1. Sb2Ir2O7 (Fd-3m): GGA-PBEsol volume per atom 12 Å³/atom
2. trigonal GePtS₂Te₂ (P3̄m1): HSE06 hybrid DFT (remark: doubtful: it includes the strain energy of another functional's geometry) ΔHf -0.2 eV per atom
3. Hf5Zr3N8 (P2/m), -1.5% biaxial strain in the (001) plane: r2SCAN meta-GGA unit-cell parameter a 5.490 angstrom, length of lattice vector b 3.158 angstrom, c 10.78 angstrom, D_calc 11.53 g/cm3, mean nearest-neighbor separation 2.235 angstrom, min. Hf–1NN distance 2.218 angstrom
4. CeS (Fm-3m): GGA-PBEsol volume per atom 22 Å³/atom; vs lab value: volume 24.11 Å³/atom (diffraction)
5. tetragonal Fe₄CoGa₅ (P4/mmm), +2% biaxial strain parallel to (001), zero out-of-plane strain: BEEF-vdW DOS near EF (about ±0.2 eV) 1.016 states/eV per atom, spin polarisation of the electronic states near the Fermi level -69.27 %, largest local magnetic moment (spin contribution) 0.861 μB
6. ZnBi2O6 (C2): SOGGA (remark: doubtful: it includes the strain energy of another functional's geometry) ΔHf -0.9 eV per atom
7. RhNi2Cu2Al5 (P4mm): vdW-DF-cx DOS near EF (about ±0.2 eV) 0.353 states/eV per atom
8. tetragonal K₂CuAuBr₆ (I4/mmm): rSCAN (remark: doubtful: it includes the strain energy of another functional's geometry) ΔHf -1.1 eV per atom
9. tetragonal Zr₈NiRuGa₂ (P422): GGA-PBEsol bulk modulus B0 120 GPa
10. Pd5Ni4 (Immm): GGA-PBEsol volume per atom 13 Å³/atom
11. tetragonal Mn₄CoPtNi₄ (P4/m): DFT-LDA (remark: not the ground state) calculated Eg 0.0 eV
12. Cs2NaSbO4 (I-4): HSE06 hybrid DFT calculated direct gap Eg,dir 4.501 eV
13. orthorhombic Ge₂N₂O (Cmc2₁), shear strain of +2.25% between the [100] and [010] directions: DFT-LDA (remark: doubtful) hole conductivity effective mass (directional harmonic mean) 1.493 m0
14. triclinic C₆H₆Cl₂N₂O (P1̄): r²SCAN+D3(BJ)-ATM (remark: doubtful) effective mass of electrons 4.45 m0
15. Y5ScGa2O2 (Amm2): MACE-MPA-0 (machine-learned potential) volume per atom 20 Å³/atom
16. monoclinic IrInS₄ (P2/m): r²SCAN+D3(BJ)-ATM+SOC volume per atom 19 Å³/atom